Simulation summary

With r²SCAN+D4, we obtain for TaIrGe (F-43m) an atomic volume of 17.8 Å³ per atom.

Calculations on Zr4PSBr4 (Pm) with vdW-DF3-opt2 yield an atomic volume of 22.9 Å³ per atom.

As measured, Cs2ZnBr4 (Pnma) has a volume of 38.24 Å³/atom (diffraction). Calculations on Cs2ZnBr4 (Pnma) with r²SCAN+rVV10 yield an atomic volume of 36.8 Å³ per atom.

With GGA-PBEsol, we obtain for SrLaAl4 (R-3m) an atomic volume of 22.3 Å³ per atom.

With r²SCAN+rVV10, we obtain for Sr2ScSbO6 (Fm-3m) an atomic volume of 13.0 Å³ per atom.

Calculations on Sn2SBr2 (P-3m1) with r²SCAN+rVV10 yield an atomic volume of 29.7 Å³ per atom.

Calculations on SrRu2Si2 (I4/mmm) with r2SCAN meta-GGA yield an atomic volume of 18.4 Å³ per atom.

Experimentally, RuSb2 (Pnnm) has a volume of 21.05 Å³/atom (diffraction). With r2SCAN meta-GGA, we obtain for marcasite-type RuSb2 (Pnnm) an atomic volume of 21.5 Å³ per atom.

With r2SCAN meta-GGA, we obtain for Rh2H (P-4m2) an atomic volume of 10.6 Å³ per atom.

Calculations on NaTl2Sn (Fm-3m) with r2SCAN meta-GGA yield an atomic volume of 28.0 Å³ per atom.

In the lab, MgCrO4·5H2O (P-1) shows a volume of 9.14 Å³/atom (296 K, diffraction). Calculations on MgCrO4·5H2O (P-1) with r²SCAN+rVV10 yield an atomic volume of 8.8 Å³ per atom.

In the lab, KAl(SO4)2 (P321) shows a volume of 12.72 Å³/atom (diffraction). With r2SCAN meta-GGA, we obtain for KAl(SO4)2 (R-3) an atomic volume of 12.7 Å³ per atom.

With r²SCAN+rVV10, we obtain for Th2SbTe (Fm-3m) an atomic volume of 28.4 Å³ per atom.

As measured, WO3 (P21/c) has a volume of 13.22 Å³/atom (diffraction). Calculations on pyrochlore WO3 with r2SCAN meta-GGA yield an atomic volume of 16.8 Å³ per atom.

Calculations on TlSr2CaCu2O7 (P4/mmm) with r²SCAN+rVV10 yield an atomic volume of 12.9 Å³ per atom.

Calculations on CaZnAs4 (F222) with r2SCAN meta-GGA yield an atomic volume of 25.5 Å³ per atom.